Calculated properties

We ran r2SCAN on Ca2Co3Zn14 (space group R-3m) and found that its cell volume per atom is 15.1 A^3/atom. In the lab, FeCr2O4 (Fd-3m) shows a volume of 10.50 Å³/atom (diffraction). When ferrous chromite (space group I41/amd) is calculated with r2SCAN+U, the cell volume per atom is 10.6 A^3/atom.